Simulation summary

1. hexagonal Mg₂AsTe₂ (space group P6₃/mmc): GGA-PBEsol a 4.085 Å, c-axis lattice parameter 17.12 Å, ρ_calc 5.082 g/cm^3, average nearest-neighbour interatomic distance 2.826 Å, shortest bond length from As to its first coordination sphere 2.774 Å, distance from arsenic to the furthest atom in its first coordination sphere 2.774 Å
2. cubic perovskite YAlO3 (space group Pm-3m): GGA-PBEsol a 3.676 Å, ρ_calc 5.481 g/cm^3, average nearest-neighbour interatomic distance 1.990 Å, d_min(Al–any atom) 1.838 Å; vs experiment: YAlO3 (orthorhombic perovskite, Pnma): density 5.35 g/cm³
3. CuBiOTe (space group P4/nmm), +0.5% biaxial strain in the (001) plane: r²SCAN a 4.050 Å, c-axis lattice parameter 9.587 Å, ρ_calc 8.786 g/cm^3, average nearest-neighbour interatomic distance 2.504 Å, shortest bond length from Bi to its first coordination sphere 2.358 Å, distance from bismuth to the furthest atom in its first coordination sphere 2.358 Å; vs experiment: unstrained CuBiOTe (P4/nmm): a = 4.039, c = 9.527 Å (293 K, neutron powder diffraction)
4. rhombohedral CdInAlO₄ (space group R3m), uniaxial strain ∥ [0001]: -1.5%: GGA-PBEsol a 3.336 Å, c-axis lattice parameter 26.53 Å, ρ_calc 6.198 g/cm^3, average nearest-neighbour interatomic distance 1.986 Å, shortest bond length from In to its first coordination sphere 2.170 Å, distance from indium to the furthest atom in its first coordination sphere 2.207 Å
5. LiHgB2C2 (space group P-3m1), at 4 GPa: PBE+D3(BJ) a 2.740 Å, c-axis lattice parameter 9.042 Å, ρ_calc 7.149 g/cm^3, average nearest-neighbour interatomic distance 1.894 Å, shortest bond length from Hg to its first coordination sphere 2.740 Å, distance from mercury to the furthest atom in its first coordination sphere 2.740 Å
6. monoclinic Ru₂IrAg (space group C2/m): GGA-PBEsol a 9.023 Å, unit cell dimension b 2.712 Å, c-axis lattice parameter 4.736 Å, ρ_calc 14.60 g/cm^3, average nearest-neighbour interatomic distance 2.646 Å, interaxial angle β in the conventional cell 99.61 degrees
7. orthorhombic hafnium germanate (space group Cmmm), -0.8% isotropic strain within the (010) plane: GGA-PBEsol a 6.447 Å, unit cell dimension b 6.638 Å, c-axis lattice parameter 3.019 Å, ρ_calc 8.100 g/cm^3, average nearest-neighbour interatomic distance 1.922 Å, shortest bond length from Ge to its first coordination sphere 1.871 Å
8. cubic Mg₂Fe₂OF₆ (space group Fd3̄m): PBE+U a 10.12 Å
9. monoclinic LiPSe₂ (space group Cc), +2.4% isotropic strain within the (100) plane: GGA-PBE a 12.27 Å, unit cell dimension b 5.703 Å, c-axis lattice parameter 5.667 Å, ρ_calc 3.552 g/cm^3, average nearest-neighbour interatomic distance 2.409 Å, shortest bond length from P to its first coordination sphere 2.236 Å
10. WMoGe2Si2 (space group Cm): GGA-PBE a 8.715 Å, unit cell dimension b 3.283 Å, c-axis lattice parameter 12.74 Å, ρ_calc 9.174 g/cm^3, average nearest-neighbour interatomic distance 2.633 Å, interaxial angle β in the conventional cell 107.2 degrees
11. trigonal Ir₂ZnSi₂ (space group P3̄m1), +1.5% isotropic strain within the (0001) plane: GGA-PBE a 4.068 Å, ρ_calc 11.15 g/cm^3, average nearest-neighbour interatomic distance 2.420 Å, shortest bond length from Ir to its first coordination sphere 2.382 Å, distance from iridium to the furthest atom in its first coordination sphere 2.570 Å, relative change in the (0001) interplanar spacing -3.653 %
12. Tb2Co3P5 (space group Ibam): GGA-PBE a 9.199 Å, unit cell dimension b 10.69 Å, c-axis lattice parameter 5.878 Å
13. tetragonal ordered W₀.₅Mo₀.₅O₃ (space group P4mm), +2% isotropic strain within the (001) plane: r²SCAN a 5.401 Å, ρ_calc 5.425 g/cm^3, distance from molybdenum to the furthest atom in its first coordination sphere 1.923 Å
14. Au2HgSn (space group P-6m2), at 2 GPa: LDA a 4.221 Å, c-axis lattice parameter 16.55 Å, ρ_calc 13.91 g/cm^3, average nearest-neighbour interatomic distance 2.771 Å, shortest bond length from Hg to its first coordination sphere 2.790 Å, distance from mercury to the furthest atom in its first coordination sphere 2.798 Å
15. Bi4AsO4Br (space group C2/m), -3% uniaxial strain along [100]: GGA-PBE a 12.54 Å, unit cell dimension b 3.956 Å, c-axis lattice parameter 8.189 Å, ρ_calc 8.877 g/cm^3, average nearest-neighbour interatomic distance 2.431 Å, shortest bond length from Br to its first coordination sphere 3.322 Å
16. monoclinic ordered TaWGe₁.₅Si₂.₅ (space group Pm), uniaxial strain ∥ [001]: +3.6%: r²SCAN a 4.637 Å, unit cell dimension b 4.628 Å, c-axis lattice parameter 8.350 Å, ρ_calc 10.08 g/cm^3, average nearest-neighbour interatomic distance 2.662 Å, shortest bond length from Ge to its first coordination sphere 2.674 Å